{"formula": "Ti5Sn3O", "sg": "P63/mcm", "xc": "r²SCAN", "density [g/cm³]": 6.78, "energy above competing phases [meV/atom]": 13, "cohesive energy [eV/atom]": 4.93, "states at Fermi level [per eV per atom]": 0.61}
{"formula": "orthorhombic tungsten phosphide", "measured": "volume 14.39 Å³/atom (diffraction)", "xc": "r²SCAN", "volume [Å³ per atom]": 14.5}
{"formula": "Ag5Hg4P8Cl5", "sg": "C2/m", "xc": "HSE06", "calculated band gap [eV]": 1.96}
{"formula": "CrO(PO4)", "sg": "P4/n", "xc": "r²SCAN+U+rVV10", "barrier to sliding [meV/Å²]": 19.35, "barrier to sliding, at the harder gap if there are two [meV/Å²]": 19.35}
{"formula": "YCo4B", "sg": "P6/mmm", "case": "double counting: fixed, kelvin: 600", "xc": "r²SCAN+DMFT at 600 K with a fixed double counting", "magnetic ions' share of the states at the poorer edge of the gap by DMFT, taken as 0 if there is no gap or a wide band sets it [%]": 0.00}
{"formula": "Ga(SH)S", "sg": "Pca21", "xc": "G₀W₀@r²SCAN", "calculated band gap by G0W0 [eV]": 4.15}
{"formula": "Ca2Au5Zn5", "sg": "Pmmm", "case": "(111)-oriented surface", "xc": "r²SCAN", "surface energy [J/m²]": 1.04}
{"formula": "pseudobrookite-type iron dititanate", "xc": "r²SCAN+U", "shear modulus [GPa]": 66, "Young's modulus [GPa]": 177}